{"formula": "SrPd2AsP", "sg": "I4mm, no. 107", "xc": "r2SCAN", "mean atomic volume [Å³ per atom]": 18.8}
{"formula": "zinc-blende aluminum antimonide", "measured": "volume = 28.86 Å³/atom (diffraction)", "xc": "PBEsol", "mean atomic volume [Å³ per atom]": 29.2}
{"formula": "In2Al2As3Bi", "sg": "Pm", "xc": "PET-MAD-S 1.6 (machine-learned potential)", "mean atomic volume [Å³ per atom]": 27.8}
{"formula": "CdBe4S3Se2", "sg": "R3m, no. 160", "xc": "r2SCAN", "mean atomic volume [Å³ per atom]": 17.6}
{"formula": "A15 Ti3Hg", "sg": "Pm-3n", "measured": "volume = 17.44 Å³/atom (diffraction)", "xc": "WC", "mean atomic volume [Å³ per atom]": 16.9}
{"formula": "Zr3Pt", "sg": "P6_3/mmc, no. 194", "xc": "PBEsol", "mean atomic volume [Å³ per atom]": 19.6}
{"formula": "SnSi4C5", "sg": "P3m1, no. 156", "case": "uniaxial strain ∥ [11-20]: +4.5%", "xc": "PBE+D3(BJ)", "mean atomic volume [Å³ per atom]": 11.7}
{"formula": "InGaN2", "sg": "Cm, no. 8", "xc": "GFN1-xTB (tight binding)", "mean atomic volume [Å³ per atom]": 14.9}
{"formula": "Hg2STe", "sg": "P3m1, no. 156", "case": "biaxially strained by +1% in the (0001) plane", "xc": "WC", "mean atomic volume [Å³ per atom]": 30.4}
{"formula": "lithium metaborate", "sg": "P2_1/c, no. 14", "measured": "volume = 9.26 Å³/atom (diffraction)", "xc": "SevenNet-l3i5 (machine-learned potential)", "mean atomic volume [Å³ per atom]": 10.0}
{"formula": "Pt3SSe5", "sg": "P3m1, no. 156", "case": "biaxially strained by -1.5% in the (0001) plane", "xc": "PBE+D3(BJ)", "mean atomic volume [Å³ per atom]": 19.1}
{"formula": "ZrV5CN5", "sg": "P3m1, no. 156", "case": "biaxially strained by +1% in the (0001) plane", "xc": "r2SCAN", "mean atomic volume [Å³ per atom]": 9.3}
{"formula": "tin", "sg": "Pm-3m, no. 221", "measured": "Sn (I41/amd): volume = 27.05 Å³/atom (diffraction)", "xc": "PET-OMAD-S (machine-learned potential)", "mean atomic volume [Å³ per atom]": 27.8}
{"formula": "CsLaCl4", "sg": "R-3m", "xc": "rSCAN", "mean atomic volume [Å³ per atom]": 33.7}
{"formula": "scandium tantalate", "sg": "P-4m2, no. 115", "xc": "LDA", "mean atomic volume [Å³ per atom]": 10.1}
{"formula": "L10 NiFe", "sg": "P4/mmm", "case": "+1.2% biaxial strain in the (001) plane", "measured": "unstrained NiFe (P4/mmm): volume = 11.49 Å³/atom (diffraction)", "xc": "PBEsol", "mean atomic volume [Å³ per atom]": 11.0}